First-principles data

[r²SCAN] Pb3Sn2S3Se2 in Cm, As substituting for Se (next to 6 Pb), 1 in 6: average distance from the dopant site to its 6 nearest neighbors = 2.971 angstrom
[GGA-PBEsol] Hf3Si2 in P4/mbm, No. 127, (101) face, slab thickness = 9.6 Å: surface energy γ = 2.56 J/m^2
[GGA-PBEsol] PtNi2 in C2/m, No. 12, (100) face, slab thickness = 15.4 Å: workfunction = 4.96 eV
[HISS] Y3PtGa3Sn2 in P31m, No. 157: D(E) averaged from about 0.4 eV below to about 0.4 eV above E_F = 0.383 states/eV per atom
[PET-OMAD-S (machine-learned potential)] AgCu9 in P4/mmm, (110) surface, 7.3 Å film: surface energy γ = 1.69 J/m^2
[LDA] UCuSb2 in P4/nmm, No. 129, (100) face, slab thickness = 6.4 Å (remark: doubtful: it includes the strain energy of another functional's geometry): surface energy γ = 1.26 J/m^2
[r²SCAN] AgInSSe in I212121, No. 24, zirconium dopant on an indium site (Zr_{In}), sublattice concentration 1/8: a = 5.946 angstrom, unit-cell parameter b = 6.067 angstrom, lattice constant c = 11.73 angstrom, average distance from the dopant site to its 4 nearest neighbors = 2.503 angstrom, lattice volume change on a per-atom basis = 0.836 %
[r²SCAN] Ag3MnP2O8 in P-1, No. 2, neutral manganese antisite on the phosphorus site (Mn_{P}), 42-atom supercell: net μ_spin per cell = 14 μB, largest on-site spin moment = 3.492 μB
[rMS-RPBEl] CaRh2B2 in Fddd, No. 70, (010) face, slab thickness = 6.9 Å (remark: doubtful: it includes the strain energy of another functional's geometry): surface energy γ = 1.73 J/m^2
[rVV10] skippenite (Bi2Se2Te) in R-3m, O substituting for Se, 1 in 14: substitution energy E_sub = -0.78 eV
[HSE] beta-NaN3, (10-10) face, slab thickness = 8.4 Å: ionization potential = 4.89 eV
[GW (G₀W₀@r2SCAN)] 3R-WS2, 2D form, 1-layer slab: calculated bandgap energy = 2.88 eV; vs measured: WS2 (R3m): optical gap 2.02 eV (film, 1 layer, photoluminescence band centre)